First-principles data

According to PET-OMAD-S (machine-learned potential), MgSe2 (#58) (remark: without LO-TO splitting) has a top zone-centre optical mode of 272 1/cm.
At the r²SCAN level, TiVRu2Si4 (#123) (remark: without LO-TO splitting) shows a top zone-centre optical mode of 387 1/cm.
At the GGA-PBEsol level, In4N2PAs (#82) (remark: without LO-TO splitting) shows a top zone-centre optical mode of 502 1/cm.
According to GGA-PBEsol, defect chalcopyrite CdIn2Te4 (I-4) (at 2 GPa) (remark: without LO-TO splitting) has a top zone-centre optical mode of 185 1/cm. Experiment gives CdIn2Te4 (I-42m) at ambient pressure a highest zone-centre phonon of 169 cm⁻¹ (infrared reflectivity).
According to WC, SrCdSn (#186) (remark: without LO-TO splitting) has a top zone-centre optical mode of 156 1/cm.
At the r²SCAN level, SnHf2SiO8 (#65) (remark: without LO-TO splitting) shows a top zone-centre optical mode of 832 1/cm.
According to r²SCAN, Cr2Mn (#63) (under biaxial strain of -0.8% in the (010) plane) (remark: without LO-TO splitting) has a top zone-centre optical mode of 338 1/cm.
According to r²SCAN, CuBiS2 (Pnma) (-1.6% uniaxial strain along [001]) (remark: without LO-TO splitting) has a top zone-centre optical mode of 322 1/cm.
At the r²SCAN level, Sn4Si3C (#156) (remark: without LO-TO splitting) shows a top zone-centre optical mode of 543 1/cm.
According to r²SCAN, Pt2NiCuAl2 (#160) (+2.25% shear, axes [1-100] and [11-20]) (remark: without LO-TO splitting) has a top zone-centre optical mode of 330 1/cm.
At the GGA-PBEsol level, FeCo2Sb (#139) (under biaxial strain of -1% in the (001) plane) (remark: without LO-TO splitting) shows a top zone-centre optical mode of 244 1/cm.
According to PET-OMat-S (machine-learned potential), Nb3Ta2Mo (#38) (remark: without LO-TO splitting) has a top zone-centre optical mode of 196 1/cm.
According to GGA-PBEsol, Hf3N4 (#12) (under biaxial strain of -0.75% in the (001) plane) (remark: without LO-TO splitting) has a top zone-centre optical mode of 759 1/cm.
At the HSE12 level, CaZnGe (#216) (remark: without LO-TO splitting) shows a top zone-centre optical mode of 225 1/cm.
At the r²SCAN level, MgScCu2 (#225) (under biaxial strain of +1% in the (111) plane) (remark: without LO-TO splitting) shows a top zone-centre optical mode of 279 1/cm.
At the GGA-PBEsol level, NaICl2 (#194) (remark: without LO-TO splitting) shows a top zone-centre optical mode of 291 1/cm.
At the r²SCAN level, Pd5Ge7 (I4mm) (remark: without LO-TO splitting) shows a top zone-centre optical mode of 257 1/cm.
At the rVV10 level, ZrSn2S4Se2 (#156) (+3% [11-20] uniaxial strain, lateral dimensions fixed) (remark: without LO-TO splitting) shows a top zone-centre optical mode of 311 1/cm.
At the GGA-PBEsol level, ordered Ga0.25Al0.75N (#160) (remark: without LO-TO splitting) shows a top zone-centre optical mode of 816 1/cm.
At the HSE03 level, Co3Cu (#139) (remark: without LO-TO splitting) shows a top zone-centre optical mode of 259 1/cm.
At the PET-OMAD-S (machine-learned potential) level, alpha-Ga2O3 (remark: without LO-TO splitting) shows a top zone-centre optical mode of 665 1/cm. In the lab, Ga2O3 (corundum, R-3c) shows a highest zone-centre phonon of 686.7 cm⁻¹ (film, Raman scattering).
According to HSE, NbNiSn (F-43m) (remark: without LO-TO splitting) has a top zone-centre optical mode of 224 1/cm.
According to HSE06+D3(BJ), Na2PtI6 (#148) (remark: without LO-TO splitting) has a top zone-centre optical mode of 191 1/cm.
According to r²SCAN, Ba2Mg2SeS3 (Pmm2) (+1% uniaxial strain along [001]) (remark: without LO-TO splitting) has a top zone-centre optical mode of 337 1/cm.
At the r²SCAN level, Y6WO12 (#148) (under biaxial strain of -1.5% in the (11-20) plane) (remark: without LO-TO splitting) shows a top zone-centre optical mode of 815 1/cm.
At the HSE level, AgGaGeSe4 (I-4) (remark: without LO-TO splitting) shows a top zone-centre optical mode of 281 1/cm.
According to HSE, ScCu4Au (#216) (remark: without LO-TO splitting) has a top zone-centre optical mode of 307 1/cm.
According to r²SCAN, KCa2InI6 (#146) (remark: without LO-TO splitting) has a top zone-centre optical mode of 175 1/cm.
At the PET-OMAD-S (machine-learned potential) level, B2 RhY (remark: without LO-TO splitting) shows a top zone-centre optical mode of 148 1/cm.
At the HSE level, CuAu-ordered CuInS2 (remark: without LO-TO splitting) shows a top zone-centre optical mode of 307 1/cm. Measurements on CuInS2 (I-42d) find a highest zone-centre phonon of 328 cm⁻¹ (infrared spectroscopy).
At the SevenNet-l3i5+D3(BJ) (machine-learned potential) level, GeSbTe3 (R-3) (remark: without LO-TO splitting) shows a top zone-centre optical mode of 259 1/cm.
According to r²SCAN, MgAg2GeS4 (#82) (remark: without LO-TO splitting) has a top zone-centre optical mode of 375 1/cm.